We ran M05-2X on ReAlGe (#129) and found that its computed minimum direct band gap is 3.916 eV. We ran HSE12 on AgAl2O3I (#8) (remark: doubtful) and found that its computed minimum direct band gap is 0.610 eV. When In3GaAl2N6 (#156) is calculated with r2SCAN+SOC, the computed minimum direct band gap is 0.837 eV. When calcium wolframate (#13) is calculated with vdW-DF-cx, the computed minimum direct band gap is 3.367 eV. We ran r2SCAN+D4 on LiBiS2 (#166) (+0.75% (0001) biaxial strain) and found that its computed minimum direct band gap is 1.691 eV. When rubidium hexafluorotantalate(V) (#225) (uniaxial [111] strain of +3%, laterally clamped) is calculated with GW (G0W0 from r2SCAN), the computed minimum direct band gap is 11.38 eV. When SnSi3 (#115) ([100] axis strained uniaxially by +3%) is calculated with hybrid DFT (HSE06), the computed minimum direct band gap is 0.720 eV. When Rb4LiI5 (#166) is calculated with HISS+SOC, the computed minimum direct band gap is 4.684 eV. As measured, unstrained GeO2 (hexagonal, quartz type, P3121) has a band gap of 6.6 eV. We ran DFT (PBEsol) on alpha-quartz germanium(IV) oxide ([1-100] axis strained uniaxially by -1.6%) and found that its computed minimum direct band gap is 3.394 eV. As measured, AlN (F-43m) has a smallest direct gap of 5.93 eV (film, spectroscopic ellipsometry). When B1 aluminium nitride (+3.6% [110]/[001] shear strain) is calculated with AM05, the computed minimum direct band gap is 5.358 eV. When GaAlSeS (#156) ((0001) in-plane biaxial strain of -3%, no out-of-plane cell relaxation) is calculated with MS0, the computed minimum direct band gap is 2.864 eV. When SrZnSeO5 (C2/c) (on the lattice of SrZnTeO5) is calculated with HISS, the computed minimum direct band gap is 3.044 eV. Experiment gives unstrained ZrS3 (ZrSe3 type, P21/m) a smallest direct gap of 2.57 eV (single crystal, E perpendicular to b, optical absorption). When zirconium trisulphide (#11) ([100] axis strained uniaxially by +1%) is calculated with revM11, the computed minimum direct band gap is 7.037 eV. When Ga6SbAs5 (#8) is calculated with AM05, the computed minimum direct band gap is 0.208 eV. When Ba2HfO4 (I4/mmm) (on the lattice of Ba2GeO4) is calculated with hybrid DFT (HSE06), the computed minimum direct band gap is 4.932 eV. When BeTe (F-43m) is measured, the smallest direct gap is 4.1 eV (298 K). We ran hybrid DFT (HSE06) on beryllium telluride (#136) and found that its computed minimum direct band gap is 2.958 eV. When FrCs3Br4 (#65) (-0.75% (010) biaxial strain) is calculated with hybrid DFT (HSE06), the computed minimum direct band gap is 5.357 eV. We ran DD-RSH-CAM on C2ClNO (#2) (at 1.5 gigapascals) and found that its computed minimum direct band gap is 7.119 eV. We ran r2SCANh on MgGa2SiN4 (#121) and found that its computed minimum direct band gap is 4.271 eV. When Mg3HgTe4 (#160) is calculated with AM05, the computed minimum direct band gap is 0.719 eV. We ran rMGGAC on zinc-blende BeS (F-43m) (+1% uniaxial strain along [001]) and found that its computed minimum direct band gap is 6.623 eV. We ran DFT (r2SCAN) on InAl2NAs2 (#119) (remark: doubtful: the gap is so narrow that the bands may be crossed or inverted) and found that its computed minimum direct band gap is 0.024 eV. When KBrCl2 (R-3m) (+4.5% shear strain between [1-100] and [0001]) is calculated with DFT (PBEsol), the computed minimum direct band gap is 2.668 eV. We ran AM05 on Ba4N2HI (#166) ([0001] axis strained uniaxially by +0.75%) and found that its computed minimum direct band gap is 1.332 eV.